Computed values

With r²SCAN+rVV10, we obtain for bare θ-TaN(0001), ending in Ta (remark: the program warned about an electronic state; the slab's magnetism may be an artefact) an E$_{vac}$ − E$_{F}$ of 5.22 eV.

With rev-vdW-DF2, we obtain for the (301) facet of tetragonal copper dialuminide (CuAl$_{2}$) [I4/mcm, No. 140] (outer planes as cut: Al/Al/Cu/Al at depths of 0.0/0.1/0.5/0.9 Å, axes: 6.0 × 6.0 × 4.9 Å) (remark: not checked against measurements) an E$_{vac}$ − E$_{F}$ of 4.26 eV.

Calculations on cleavage through a sheet of Si on Cu sites in the (111) plane of Cu [Fm-3m] (4.52 Si per nm² or 1 per 4 primitive cells of the plane, neutral cell, cut between atomic planes 2.06 Å apart, with Si on the relaxed surface after cleaving) with r²SCAN yield an E$_{vac}$ − E$_{F}$ (of the face with Si) of 4.83 eV.

Calculations on the (011) facet of orthorhombic nickel monosilicide (NiSi) [Pnma, No. 62] (outer planes as cut: Si2/Ni2/Ni2/Si2 at depths of 0.0/0.8/1.1/1.9 Å, axes: 5.2 × 3.4 × 5.6 Å) with rev-vdW-DF2 (remark: not checked against measurements) yield an E$_{vac}$ − E$_{F}$ of 4.86 eV. In the lab, NiSi (Pnma) shows a work function of 4.82 eV.

With RPBE//rev-vdW-DF2, we obtain for the (213) surface of Al3Ti [I4/mmm] (outer planes as cut: Ti/Al/Al/Al at depths of 0.0/0.4/0.7/1.1 Å, axes: 3.8 × 3.8 × 8.6 Å) (remark: not checked against measurements) an E$_{vac}$ − E$_{F}$ of 3.58 eV.

Calculations on the (201) surface of IrSi [Pnma] (outer planes as cut: Ir/Si/Si/Ir at depths of 0.0/0.4/0.7/1.1 Å, axes: 5.6 × 3.3 × 6.3 Å) with RPBE//rev-vdW-DF2 (remark: not checked against measurements) yield an E$_{vac}$ − E$_{F}$ of 4.69 eV. In the lab, IrSi (Pnma) shows a work function of 5.08 eV (photoemission in UHV).

Calculations on the (331) facet of cubic titanium nitride (TiN) [Fm-3m, No. 225] (unreconstructed, vicinal to N-ended (111), second lowest-energy edge termination in PBEsol at midway chemical potentials, whose least coordinated atom is N with 2 neighbours, with 0.33 more N atoms per period than the crystal and its terraces would have) with RPBE on rescaled PBEsol geometries (remark: not checked against measurements) yield an E$_{vac}$ − E$_{F}$ of 7.26 eV. When TiN (Fm-3m) is measured, the work function is 4.5 eV (approximate value).

Calculations on the (010) facet of orthorhombic scandium monosilicide (ScSi) [Cmcm, No. 63] (outer planes as cut: Sc/Sc/Si/Si at depths of 0.0/2.2/2.8/4.4 Å, axes: 4.0 × 9.9 × 3.7 Å) with rev-vdW-DF2 (remark: not checked against measurements) yield an E$_{vac}$ − E$_{F}$ of 2.97 eV.